Simulation summary

According to DFT-r2SCAN, tetragonal SrLaCo2Si2 (#99) has a La 5d electron count per atom (filled states) of 2.3, a DOS-weighted average of E − EF over occupied La 5d states of -1.94 eV, a La 4f electron count per atom (filled states) of 0.2, a DOS-weighted average of E − EF over occupied La 4f states of -1.73 eV, a Co 3d electron count per atom (filled states) of 8.0 and a DOS-weighted average of E − EF over occupied Co 3d states of -2.07 eV. According to DFT-r2SCAN, triclinic La6RhGe2S14 (#1) has an elastic tensor component C45 of 0.4 GPa, an elastic tensor component C46 of -1.0 GPa and an elastic tensor component C56 of 0.4 GPa. According to r²SCAN shifted to the HSE06 gap with spin–orbit coupling, Rb3BiCl6 (P21/c) has a RI (long-wavelength limit) of 1.76, a high-frequency dielectric constant ε∞ of 3.09, a n at 589 nm of 1.81, a long-wavelength Δn of 0.009, a birefringence at 589 nm of 0.011 and a Vd of 18. At the r²SCAN with spin–orbit coupling level, orthorhombic Cs4Ru2OCl10 (#61) shows a hole-band spin splitting of 0.00 meV, a valence-band spin-splitting coefficient α of 0.00 eV Å, a conduction band spin-splitting energy of 0.00 meV and a conduction band spin splitting parameter αc of 0.00 eV Å. At the r²SCAN+rVV10 level, monoclinic Ba6Sb2PBr3 (#12) shows an average Ba Bader charge of 1.36 e, an average Sb Bader charge of -1.83 e, an average P Bader charge of -1.91 e and an average Br Bader charge of -0.86 e. At the r²SCAN+U level, monoclinic SmMnTeO6 (#9) shows a valence band effective density of states Nv at 300 K of 1.4e+20 cm⁻³, an E(VB) − E(VB−1) in the spin channel of the valence-band maximum of 0.00 eV and a ΔE to VB top of opposite spin of 1.68 eV. According to DFT-r2SCAN, Ni9Al2Si (P4/mmm) has a B0 of 213 GPa. At the DFT-HSE06 level, rhombohedral Cs3PbIn3Br8 (#166) shows a calculated min. direct gap of 3.33 eV, a calculated band-gap energy (incl. SOC) of 2.96 eV and a calculated direct band gap with SOC of 3.08 eV. At the DFT-r2SCAN level, monoclinic La5Au2 (#15) shows an average La Bader charge of 0.86 e and an average Au Bader charge of -2.16 e. At the DFT-r2SCAN level, antiperovskite Mn3CuN (Pm-3m) shows a spontaneous magnetization of 2.04 T and a Fermi-level spin polarization of -6 %. At the DFT-r2SCAN level, MgSeO4 (Pnma) shows an electron mass parallel to the a-axis of 0.47 m0, an electron mass parallel to the c-axis of 0.57 m0 and an electron effective mass along b of 0.68 m0. At the DFT-r2SCAN level, orthorhombic ZnRhF7 (#74) shows an average Bader volume per Zn atom of 8.5 Å3, an average Bader volume per Rh atom of 9.6 Å3 and an average Bader volume per F atom of 14.6 Å3. According to DFT-r2SCAN, rhombohedral ScRh3Si7 (#167) has an interband part of Im ε(ω) at a photon energy of 0.5 eV of 8.6, an interband part of Im ε(ω) at a photon energy of 0.75 eV of 8.5, an interband part of Im ε(ω) at a photon energy of 1 eV of 17, an interband part of Im ε(ω) at a photon energy of 1.25 eV of 22, an interband part of Im ε(ω) at a photon energy of 1.5 eV of 22 and an interband part of Im ε(ω) at a photon energy of 2 eV of 20. At the DFT-r2SCAN level, hexagonal Sc4SnSiC2 (#187) shows an elastic tensor component C11 of 208 GPa, an elastic tensor component C12 of 63.9 GPa, an elastic tensor component C13 of 43.5 GPa, an elastic tensor component C33 of 230 GPa and an elastic tensor component C44 of 68.5 GPa. According to DFT-r2SCAN, hexagonal Zr5Al3C (#193) has an average Bader volume per Zr atom of 16.5 Å3, an average Bader volume per Al atom of 24.2 Å3 and an average Bader volume per C atom of 13.8 Å3. At the DFT-HSE06 level, monoclinic Ba4GeSeBr2 (#10) shows a calculated min. direct gap of 0.22 eV, a calculated band-gap energy (incl. SOC) of 0.21 eV and a calculated direct band gap with SOC of 0.21 eV. According to r²SCAN+rVV10, orthorhombic Sr2MnZrSe5 (#36) has an average Sr Bader charge of 1.52 e, an average Mn Bader charge of 1.07 e, an average Zr Bader charge of 2.06 e and an average Se Bader charge of -1.23 e. According to DFT-HSE06, monoclinic K3CrPu2S6 (#12) has a calculated band-gap energy of 1.61 eV. According to DFT-r2SCAN, hexagonal Y3Mg3IrCu2 (#189) has an interband part of Im ε(ω) at a photon energy of 3 eV of 11 and an interband part of Im ε(ω) at a photon energy of 5 eV of 4.6. According to r²SCAN+rVV10, tetragonal RbCeSe4 (#125) has an E_above_hull of 23 meV/atom, an E_coh of 4.03 eV atom⁻¹ and a theoretical density of 5.13 g/cm3. According to DFT-r2SCAN, monoclinic LiAcO(TeO3) (#11) has a tellurium electric field gradient (Vzz) of -44.2 ×10²¹ V/m² and an EFG asymmetry parameter η at the Te site of 0.10. According to DFT-r2SCAN, DyCu4In (F-43m) has an In 5p electron count per atom (filled states) of 2.8 and a DOS-weighted average of E − EF over occupied In 5p states of -2.83 eV. According to DFT-r2SCAN, orthorhombic ScRh6In5 (#65) has a formation enthalpy of -0.66 eV atom⁻¹. According to DFT-r2SCAN, Nb6Mo5Cr (Immm) has a Nb 4d electron count per atom (filled states) of 4.2, a DOS-weighted average of E − EF over occupied Nb 4d states of -2.18 eV, a Mo 4d electron count per atom (filled states) of 5.3, a DOS-weighted average of E − EF over occupied Mo 4d states of -2.06 eV, a Cr 3d electron count per atom (filled states) of 4.9 and a DOS-weighted average of E − EF over occupied Cr 3d states of -2.02 eV. According to r²SCAN+rVV10, triclinic C20H10N4O2 (#2) has a band-gap shift per unit pressure of -64.0 meV/GPa, a calculated band gap volume deformation potential of 1.01 eV, a calculated hydrostatic deformation potential of the lowest direct gap (dE/d ln V) of 0.98 eV and a bulk modulus of elasticity of 15.8 GPa. According to DFT-r2SCAN, orthorhombic CaZnAl (#44) has an average volume per atom of 21.6 Å³/atom. According to DFT-r2SCAN, hexagonal Zr3Ru2IrGa3 (#189) has an interband part of Im ε(ω) at a photon energy of 0.5 eV of 69, an interband part of Im ε(ω) at a photon energy of 0.75 eV of 42, an interband part of Im ε(ω) at a photon energy of 1 eV of 37, an interband part of Im ε(ω) at a photon energy of 1.25 eV of 22, an interband part of Im ε(ω) at a photon energy of 1.5 eV of 18 and an interband part of Im ε(ω) at a photon energy of 2 eV of 16. At the DFT-r2SCAN level, CoIr7 (Fm-3m) (remark: metallic, and in good metals electrons carry most of the heat) shows a K/μ of 1.64, a longitudinal sound velocity of 5.50 km s⁻¹, a vt of 3.19 km s⁻¹, a mean sound speed of 3.54 km s⁻¹, a T_Debye of 438 K and a glass limit of κ_lat of 1.1 W m-1 K-1. According to r²SCAN+rVV10, triclinic Si2As2O7 (#2) has an average Si Bader charge of 3.34 e, an average As Bader charge of 1.92 e and an average O Bader charge of -1.50 e. At the r²SCAN+rVV10 level, CoPtS4 (C2/m) shows a DOS at EF with SOC of 0.25 per eV per atom and a cohesion energy calculated with SO coupling of 4.18 eV atom⁻¹. At the r²SCAN+rVV10 level, orthorhombic CsMnZr6I14 (#64) shows an average volume per atom of 34.8 Å³/atom. Experiment gives CsMnZr6I14 (Cmce) a volume of 34.61 Å³/atom (diffraction). According to r²SCAN+U, cubic Rb4CaPu3O12 (#229) has a Pu–O nearest-neighbor distance of 1.92 Å, a Ca–O nearest-neighbor distance of 2.38 Å and a Rb–O nearest-neighbor distance of 3.05 Å.